Computed values

According to r2SCAN+U, La18Ni12O41 (space group Cm) has a largest atomic moment of 1.62 μB, a magnetisation of 0.00 T and a lead of parallel spins over the best other order of -18 meV per magnetic atom.
According to HSE06, Fe<sub>2</sub>O<sub>5</sub>P (space group C2/c, No. 15) has a largest atomic moment of 3.96 μB, a magnetisation of 0.00 T and a lead of parallel spins over the best other order of -55 meV per magnetic atom. When Fe2O5P (Pnma) is measured, the ordered moment is 4.22 μB (for Fe, the larger of two iron sites, at 12.1 K).
At the r²SCAN level, CdGd<sub>2</sub>Ru (space group Fm-3m, No. 225) shows a largest atomic moment of 7.22 μB, a magnetisation of 1.82 T and a size of the spin polarisation at Fermi level of 9 %.
According to r²SCAN, Os<sub>2</sub>Ti<sub>3</sub> (space group P4/mmm, No. 123) has a largest atomic moment of 0.79 μB, a magnetisation of 0.03 T, a size of the spin polarisation at Fermi level of 28 % and a lead of parallel spins over the best other order of -15 meV per magnetic atom.
At the r²SCAN level, CoGa<sub>2</sub>Sm (space group Cmmm, No. 65) (remark: 4f moments left out) shows a largest atomic moment of 1.29 μB, a magnetisation of 0.00 T, a size of the spin polarisation at Fermi level of 0.00 % and a lead of parallel spins over the best other order of -78 meV per magnetic atom.
According to r²SCAN, Gd<sub>3</sub>OSn (space group Pm-3m, No. 221) has a largest atomic moment of 7.12 μB, a magnetisation of 0.00 T, a size of the spin polarisation at Fermi level of 0.00 % and a lead of parallel spins over the best other order of -19 meV per magnetic atom.
At the r²SCAN level, Fe4Pd (space group Fmmm) shows a largest atomic moment of 3.00 μB, a magnetisation of 2.12 T, a size of the spin polarisation at Fermi level of 57 % and a lead of parallel spins over the best other order of 9 meV per magnetic atom.
According to r²SCAN, La<sub>17</sub>O<sub>36</sub>RuSn<sub>6</sub> (space group P1, No. 1) (remark: the magnetic order is undecided) has a largest atomic moment of 2.71 μB, a magnetisation of 0.06 T and a lead of parallel spins over the best other order of 0.0 meV per magnetic atom.
According to r2SCAN+U+rVV10, NdO<sub>3</sub>V (space group Pnma, No. 62) (remark: 4f moments left out) has a largest atomic moment of 1.47 μB, a magnetisation of 0.00 T and a lead of parallel spins over the best other order of -18 meV per magnetic atom.
At the r2SCAN+rVV10 level, TbBr (space group R-3m) (remark: 4f moments left out) shows a largest atomic moment of 0.13 μB, a magnetisation of 0.00 T and a lead of parallel spins over the best other order of -14 meV per magnetic atom.
At the r²SCAN level, SrCo12O19 (space group P63/mmc) shows a largest atomic moment of 2.67 μB, a magnetisation of 0.00 T and a lead of parallel spins over the best other order of -37 meV per magnetic atom.
According to r²SCAN, CeP<sub>12</sub>Ru<sub>4</sub> (space group Im-3, No. 204) (remark: the magnetic order is undecided) has a largest atomic moment of 0.69 μB and a magnetisation of 0.00 T.